We ran DFT-PBEsol on zinc-blende AlP in F-43m (-0.8% uniaxial strain along [110]) and found that its lowest optical phonon frequency at Γ (imaginary shown as negative) is 435.7 cm^-1, its relative permittivity εr (electronic contribution, averaged over directions) is 8.332 and its direction-averaged n(0) is 2.886. In experiments on unstrained AlP (F-43m), the electronic permittivity is 7.54. In experiments on unstrained AlP (zincblende, F-43m), the refractive index is 3 (at 500 nm).
We ran DFT-PBE on TaNi2 in I4/mmm and found that its lowest optical phonon frequency at Γ (imaginary shown as negative) is 168.0 cm^-1.
When MgSc2C2 in P-6m2 (+0.5% biaxial strain in the (0001) plane) is calculated with MACE-MPA-0 (machine-learned potential), the lowest optical phonon frequency at Γ (imaginary shown as negative) is -58.62 cm^-1.
We ran PET-OMat-S+D3(BJ) (machine-learned potential) on β-MoSi2 and found that its lowest optical phonon frequency at Γ (imaginary shown as negative) is 183.9 cm^-1.
When NiS in P42/mmc is calculated with PET-OMAD-S (machine-learned potential), the lowest optical phonon frequency at Γ (imaginary shown as negative) is 163.3 cm^-1.
When MgSnN2 in P3m1 is calculated with DFT-PBE, the lowest optical phonon frequency at Γ (imaginary shown as negative) is 128.1 cm^-1.
When a 2D sheet of GaHO2 is calculated with PW91, the lowest optical phonon frequency at Γ (imaginary shown as negative) is 19.53 cm^-1.
We ran PET-OMAD-S (machine-learned potential) on 2H-SiGe (-3% uniaxial strain parallel to [11-20]) and found that its lowest optical phonon frequency at Γ (imaginary shown as negative) is 66.70 cm^-1.
We ran DFT-PBEsol on SrCaZr2O6 in P4/mmm and found that its lowest optical phonon frequency at Γ (imaginary shown as negative) is -155.1 cm^-1, its relative permittivity εr (electronic contribution, averaged over directions) is 4.659, its direction-averaged n(0) is 2.158 and its refractive index difference ne − no is 0.000.
When SnSiO4 in Cmmm (8 GPa) is calculated with rigid-ion Morse (force field), the lowest optical phonon frequency at Γ (imaginary shown as negative) is -181.9 cm^-1.
When CaTaO3 in I4/mcm is calculated with SevenNet-l3i5 (machine-learned potential), the lowest optical phonon frequency at Γ (imaginary shown as negative) is -128.2 cm^-1.
We ran DFT-PBE on In2PAs in P3m1 and found that its lowest optical phonon frequency at Γ (imaginary shown as negative) is 35.63 cm^-1.